First-principles data

OsTa2C in P63/mmc by DFT-r2SCAN => volume 14 Å³/atom
Al8Os7Sc6Si8 in Fm-3m by DFT-r2SCAN => volume 15 Å³/atom
Li2BaSiO4 (barium lithium orthosilicate) in P63cm by DFT-HSE06 => volume 13 Å³/atom [observed: volume = 12.55 Å³/atom (298 K, diffraction)]
VTaI6 in P42/m by r2SCAN+U+rVV10 => volume 37 Å³/atom
GaMnB in Pmmm by DFT-r2SCAN => volume 12 Å³/atom
Be2ZnSe3 in Cc by r2SCAN+rVV10 => volume 19 Å³/atom
Cr7Ni6LaO18 in R-3 by DFT-HSE06 => volume 10 Å³/atom
VTi2CN2 in Immm by DFT-r2SCAN => volume 9 Å³/atom